Simulation summary

* α-Ti (P63/mmc), +2.4% biaxial strain in the (0001) plane: GFN1-xTB (tight binding) (remark: without LO-TO splitting) highest-frequency Γ mode without LO–TO splitting 305 cm-1
* CsSnCl2Br perovskite (P4/mmm, #123), (001) in-plane biaxial strain of +1%: r²SCAN computed minimum direct energy gap 0.855 eV; vs experimental value: unstrained CsSnCl2Br (alloy, Pm-3m): band gap = 2.42 eV (diffuse reflectance)